As measured, As2CaCd2 (P-3m1) has a volume of 23.99 Å³/atom (diffraction).
Q: What does r2SCAN give for As2CaCd2 (space group P-3m1)?
A: The V/N is 24 Å^3/atom.

Task: estimate the r2SCAN result for Ir2Rh3Sc (space group P-3m1).
Answer: formation enthalpy -0.5 eV/atom

Task: estimate the r2SCAN+rVV10 result for CsNiP (space group Cmcm).
Answer: V/N 30 Å^3/atom

Q: What does r2SCAN+rVV10 give for La2CoSn4 (space group Amm2)?
A: The density is 7.37 g/cc, the energy relative to the most stable decomposition products is 9 meV atom⁻¹, the cohesive energy is 4.55 eV/atom and the density of states at the Fermi level is 0.42 per eV per atom.

Task: estimate the r2SCAN result for AgBiP2S6 (space group P21) (remark: without LO-TO splitting).
Answer: top zone-centre optical mode 623 cm⁻¹

Q: What does r2SCAN+rVV10 give for BiNSr3 (space group Pm-3m)?
A: The modulus of elasticity in shear is 41.6 GPa and the Young's modulus (Y) is 97.4 GPa.

Q: What does r2SCAN give for H3Li2Pd3 (space group I4/mmm)?
A: The magnetization M is 0.0 μ_B/atom.

Task: estimate the r2SCAN+rVV10 result for CdThSe3 (space group Cmcm).
Answer: lowest optical phonon frequency ω_opt(Γ) 25 cm⁻¹ and highest phonon frequency 241 cm⁻¹

Task: estimate the a learned potential, which relaxed it where DFT didn't result for MgGa4Sb5 (space group R3m).
Answer: V (MLIP-relaxed) 29.13 Å^3/atom, ML-potential formation energy at its own relaxed geometry -0.184 eV/atom and energy relative to competing phases after MLIP-only relaxation 74 meV atom⁻¹

Q: What does anisotropic Eliashberg theory in PBEsol give for BeLaSi3Th (space group Pmm2)?
A: The anisotropic Eliashberg Tc is 0.0 K.

Task: estimate the r2SCAN result for AsCsO6W (space group P312).
Answer: density 5.39 g/cc

Q: What does r2SCAN+rVV10 give for (HBr)(HI)3 (space group R3)?
A: The density is 3.54 g/cc and the cohesive energy is 1.94 eV/atom.

Q: What does r2SCAN give for Ag7Li (space group Fm-3m)?
A: The V/N is 17 Å^3/atom.

Q: What does r2SCAN give for AgF4Li (space group Pbam)?
A: The density is 4.30 g/cc and the cohesive energy is 3.18 eV/atom.

Task: estimate the r2SCAN result for NbNi2Rh (space group Pmmn).
Answer: density 10.09 g/cc, energy relative to the most stable decomposition products 4 meV atom⁻¹, cohesive energy 5.67 eV/atom and density of states at the Fermi level 0.36 per eV per atom

Task: estimate the PBE result for AlCdLa (space group Imma).
Answer: density 6.31 g/cc, energy relative to the most stable decomposition products 46 meV atom⁻¹, cohesive energy 3.20 eV/atom and density of states at the Fermi level 0.60 per eV per atom

Q: What does r2SCAN, harmonic give for ZrV2H3 (space group R-3m) (element: H)?
A: The 1D u_rms(H) at 298 K (r2SCAN) is 0.128 Å.

Q: What does vdW-DF-cx give for Pb2S6Ta3 (space group R3m)?
A: The formation enthalpy is -1.0 eV/atom.

When CdF3Rb (perovskite (cubic), Pm-3m) is measured, the density is 4.971 g/cm³ (298 K, X-ray).
Task: estimate the r2SCAN result for CdF3Rb (space group I4/mcm).
Answer: density 4.95 g/cc, energy relative to the most stable decomposition products -14 meV atom⁻¹ and cohesive energy 3.60 eV/atom

Task: estimate the HSE06 result for Ba4O5 (space group Pm).
Answer: calculated minimum vertical gap between the valence and conduction bands 3.61 eV

Measurements on FHMgO (phase not stated) find a density of 2.743 g/cm³ (X-ray density, X-ray cell volume).
Task: estimate the r2SCAN result for FHMgO (space group Pmn21).
Answer: density 2.87 g/cc, energy relative to the most stable decomposition products 10 meV atom⁻¹ and cohesive energy 4.55 eV/atom

Q: What does HSE06+D3 give for BrGaSe (space group P3m1)?
A: The formation enthalpy is -0.8 eV/atom.

Task: estimate the r2SCAN+rVV10 result for Li2MgSiTe4 (space group I-42m).
Answer: formation enthalpy -0.7 eV/atom

Task: estimate the r2SCAN result for Zr2TiSb (space group I-4).
Answer: formation enthalpy -0.5 eV/atom